## ScGe2SbSe5, 2D sheet, in-plane strain: -3%, biaxial
HSE results
theoretical smallest direct gap: 1.003 eV

## β-Sn3N4, ε_[0001] = +2%, uniaxial
GGA-PBEsol results
remark: doubtful: the gap is so narrow that the bands may be crossed or inverted
theoretical smallest direct gap: 0.068 eV
experiment: unstrained Sn3N4 (γ, spinel, Fd-3m): band gap = 1.6 eV (direct, approximate)

## GeSb2Te4, 2D sheet
HSEsol results
theoretical smallest direct gap: 0.741 eV

## GaAlO3 (R-3)
HSE06@PBE results
theoretical smallest direct gap: 5.962 eV
experiment: GaAlO3 (alloy, R-3c): band gap = 6.45 eV (film, XPS energy-loss onset)

## Pb2ZrTiO6 (P4/mmm)
LDA results
remark: doubtful
mean electron mass: 0.72 m_e

## monoclinic AgSbS2 (C2/c), ε_[001] = +0.75%, uniaxial
PBE0@PBE results
theoretical smallest direct gap: 2.981 eV
experiment: unstrained AgSbS2 (miargyrite, C2/c): band gap = 1.7 eV

## Cd2AsI (P3m1)
PBEsol+D3(BJ) results
lowest optical phonon at the zone centre (negative if imaginary): 28.03 cm⁻¹

## Zr5CN4 (C2/m), +1.6% (100) biaxial strain, out-of-plane dimension fixed
GGA-PBEsol results
density of states within about 0.2 eV of the Fermi level: 0.309 states/eV per atom
energy relative to the unstrained cell: 11.34 meV/atom
mean in-plane stress, positive in tension: 9.302 GPa

## ZrNi3GeSi3 (Pm)
r²SCAN results
volume: 14.0 Å³/atom

## HgF2 (Fm-3m)
LDA+U results
volume: 13.7 Å³/atom
experiment: volume = 14.17 Å³/atom (diffraction)

## MnHfO2Br2 (Cmm2)
r2SCAN+rVV10 results
remark: doubtful: it includes the strain energy of another functional's geometry
energy of formation: -2.52 eV/atom

## CsZr2P2 (I4/mmm)
PET-OMat-S (machine-learned potential) results
shear modulus (Hill average): 10.62 GPa
Young's modulus (Hill average): 28.50 GPa
elastic constant C11: 70.10 GPa
elastic constant C12: 57.43 GPa
elastic constant C13: 2.13 GPa
elastic constant C33: 41.13 GPa

## ZrNb5 (P2/m), ε_[010] = +1.5%, uniaxial
ADP (force field) results
energy relative to the unstrained cell: 1.359 meV/atom
uniaxial stress, positive in tension: 1.605 GPa

## La2Si2O7 (P21/m)
r2SCAN+D3(BJ) results
volume: 14.7 Å³/atom
experiment: La2Si2O7 (P-1): volume = 13.17 Å³/atom (diffraction)

## TiMoS3Se (P3m1)
PBE+D3(BJ) results
volume: 18.3 Å³/atom

## In6P5As (C222), -2.4% equibiaxial strain in (001)
LDA results
remark: doubtful: the gap is so narrow that the bands may be crossed or inverted
theoretical band gap: 0.10 eV

## K3Mo2O7I (P63/mmc)
TPSS results
theoretical smallest direct gap: 2.979 eV

## BaSrZr2O6 (P4/mmm), strained +1.8% in shear between [100] and [001]
GGA-PBEsol results
remark: doubtful
hole mass (harmonic mean over directions): 1.227 m_e

## TiVCo2Si2 (P21/m)
GGA-PBE results
energy of formation: -0.71 eV/atom

## TaSi2 (I4/mmm)
GGA-PBE results
remark: doubtful: differences from other cells or methods may come from unequal k-meshes, smearings or other settings; without LO-TO splitting
top optical phonon: 339 cm-1

## TaMoSe3Te (P3m1)
PBE+D3(BJ) results
energy of formation: -0.58 eV/atom

## Pd (Fm-3m)
GGA-PBEsol results
density: 12.17 g/cm³
mean distance to the nearest neighbour: 2.738 Å
lattice constant a: 3.873 Å
mean distance from the Pd site to its 12 nearest neighbours: 2.738 Å
experiment: density = 12.02 g/cm³ (cubic, 293 K), a = 3.89 Å (cubic)

## In2PAs (P-4m2), +1% biaxial strain in the (100) plane
PET-OMat-S (machine-learned potential) results
lowest optical phonon at the zone centre (negative if imaginary): 60.47 cm⁻¹

## Sn2GeSiO8 (P2/m), +4.5% equibiaxial strain in (001)
GGA-PBEsol results
lattice constant a: 4.749 Å
lattice constant b: 3.144 Å
lattice constant c: 8.658 Å
density: 5.989 g/cm³
mean distance to the nearest neighbour: 1.907 Å
shortest distance from O to its first shell of neighbours: 1.752 Å